Calculated properties

PBEsol run on cadmium mercury telluride (Cd3HgTe4) (space group Fmm2), +1.5% uniaxial strain along [110] (remark: doubtful: it relaxed to a cell whose proportions differ from the given one's by over 8%) finished: average volume per atom = 34.5 Å3/atom
PET-OMat-S (machine-learned potential) run on La4BiS7 (space group P-4m2), at 3 GPa finished: average volume per atom = 23.2 Å3/atom
r2SCAN run on zirconium chromium indium carbide (Zr3CrIn2C2) (space group P3m1) finished: average volume per atom = 17.2 Å3/atom
r2SCAN run on orthorhombic URe2 finished: average volume per atom = 17.9 Å3/atom; vs expt.: volume = 18.12 Å³/atom (diffraction)
PBEsol run on HfMn2Ni9 (space group I4/mmm), I4/mmm order with 56% unlike pairs finished: average volume per atom = 11.3 Å3/atom
mBEEF run on niobium silicide (Nb5Si3) (space group P63/mcm) finished: average volume per atom = 15.9 Å3/atom; vs expt.: Nb5Si3 (I4/mcm): volume = 15.91 Å³/atom (diffraction)
rVV10 run on C10H10F6IN2P (space group C2/m) finished: average volume per atom = 11.8 Å3/atom; vs expt.: volume = 12.15 Å³/atom (100 K, diffraction)
PET-OMat-S (machine-learned potential) run on intermetallic MnAu8Cu2 (space group C2/m), -1.5% biaxial strain in the (100) plane finished: average volume per atom = 16.5 Å3/atom
HSE06 run on intermetallic MgTi3Ru4 (space group R-3m), +2% biaxial strain in the (0001) plane finished: average volume per atom = 14.6 Å3/atom
r2SCAN run on intermetallic Ti2CoCuAl4 (space group R-3m) finished: average volume per atom = 14.0 Å3/atom
MACE-MPA-0 (machine-learned potential) run on Ta2VFe3 (space group P63/mmc) finished: average volume per atom = 13.6 Å3/atom
HSE06 run on MoWCoNi2Si4 (space group C2), at 4 GPa finished: average volume per atom = 13.5 Å3/atom
Stillinger-Weber (force field) run on HgZn4Se4Te (space group R3m) finished: average volume per atom = 24.7 Å3/atom
r²SCAN+D3(BJ) run on C8H6N2S6 (space group P21/c), at 0.5 GPa finished: average volume per atom = 12.9 Å3/atom; vs expt.: C8H6N2S6 (P21/c) at ambient pressure: volume = 13.60 Å³/atom (150 K, diffraction)
SevenNet-l3i5 (machine-learned potential) run on barium tantalum tin oxide (Ba2TaSnO6) (space group P4/mmm) finished: average volume per atom = 14.7 Å3/atom
PBEsol run on Sn2Ge2SSe3 (space group I4/mmm), at 3 GPa finished: average volume per atom = 22.4 Å3/atom
PBEsol run on Nb12MoW3 (space group I4/mmm), -1% biaxial strain in the (001) plane finished: average volume per atom = 16.7 Å3/atom
mBEEF run on Y2AuMg (space group Fm-3m), +2% biaxial strain in the (111) plane finished: average volume per atom = 25.4 Å3/atom
MACE-MPA-0 (machine-learned potential) run on HfTiAg (space group P4/nmm) finished: average volume per atom = 18.8 Å3/atom
HSE06 run on magnesium lead tin telluride (MgPbSnTe3) (space group P3m1), +1.5% uniaxial strain along [0001] finished: average volume per atom = 31.1 Å3/atom
r²SCAN+SOC run on intermetallic Y2Pt2In (space group P4/mbm), +3% biaxial strain in the (001) plane finished: average volume per atom = 22.6 Å3/atom
PBEsol run on gallium aluminum antimonide (GaAl2Sb3) (space group P63mc) finished: average volume per atom = 28.9 Å3/atom
PET-OMat-S (machine-learned potential) run on YFe3Ni2 (space group P6/mmm) finished: average volume per atom = 14.2 Å3/atom
HSE06 run on rock-salt HfN (space group Fm-3m) finished: average volume per atom = 11.6 Å3/atom; vs expt.: volume = 11.53 Å³/atom (diffraction)